| compound | space group | theory | formation energy from the elements [eV/atom] | measured |
|---|---|---|---|---|
| Ba4Te3Br2 | C2/m | r2SCAN+rVV10 | -2.17 | - |
| trigonal Hf6O | P-31m | DFT-r2SCAN | -0.85 | - |
| orthorhombic AuPd4Ti3 | Pmma | DFT-r2SCAN | -0.54 | - |
| tetragonal CoGa10La2 | I4/mmm | DFT-r2SCAN | -0.50 | - |
| monoclinic O8P2PuRa | C2/c | DFT-r2SCAN | -3.03 | - |
| monoclinic Fe2S3Ta | P2_1/m | r2SCAN+rVV10 | -0.68 | - |
| triclinic CaFe2Ge4La | P1 | DFT-r2SCAN | -0.43 | - |
| monoclinic CrK2NpSe4 | P2/m | r2SCAN+rVV10 | -1.40 | - |
| monoclinic Ba2Gd2O13Si4 | C2/c | DFT-r2SCAN | -3.37 | - |
| Mg8Rh2Zn | C2/m | DFT-r2SCAN | -0.26 | - |
| Sr3Ni2Si3 | Cmcm | DFT-r2SCAN | -0.42 | - |
| Cu4W3MoO16 | P1 | r2SCAN+U | -1.70 | - |
| monoclinic Cl5CuMn | C2/c | r2SCAN+U+rVV10 | -0.98 | - |
| monoclinic O7P2Pd2 | C2/m | DFT-r2SCAN | -1.59 | - |
| rhombohedral Ca6EuO17P4 | R-3m | DFT-r2SCAN | -3.14 | - |
| monoclinic B4In2Ir5 | Cm | DFT-r2SCAN | -0.20 | - |
| tetragonal GeNi2Pd | P4/mmm | DFT-r2SCAN | -0.21 | - |
| Ti2VO2(PO4)2 | P21/c | r2SCAN+U | -2.85 | - |
| monoclinic CuY5 | C2/m | DFT-r2SCAN | -0.01 | - |
| tetragonal Na2NpO6Ti | P4mm | DFT-r2SCAN | -2.81 | - |
| rhombohedral B4CaCr3O12 | R32 | r2SCAN+U | -2.61 | - |
| monoclinic C14H16O8S | P2_1 | r2SCAN+rVV10 | -0.42 | - |
| orthorhombic PtRh2V | Amm2 | DFT-r2SCAN | -0.46 | - |
| orthorhombic Sc2SnZn5 | Cmcm | DFT-r2SCAN | -0.37 | - |
| orthorhombic Ag3Ga8Y3 | Immm | DFT-r2SCAN | -0.51 | - |
| trigonal Cl6LiThTl | P-31c | r2SCAN+rVV10 | -2.14 | - |
| monoclinic AuBaCrTe3 | P2_1/m | r2SCAN+rVV10 | -0.85 | - |
| monoclinic Rb3S4Tl2 | C2/c | r2SCAN+rVV10 | -0.86 | - |
| α-CsReO4 | I41/amd | DFT-r2SCAN | -2.05 | CsReO4 (Pnma): formation enthalpy -1104 kJ/mol (evaluated thermochemical data) |
| monoclinic CuNa3Se4Sn | P2_1/c | r2SCAN+rVV10 | -0.87 | - |
| orthorhombic Ca7Li5Sn11 | Cmcm | DFT-r2SCAN | -0.57 | - |
| Li2PaNpN4 | I-4m2 | DFT-r2SCAN | -1.42 | - |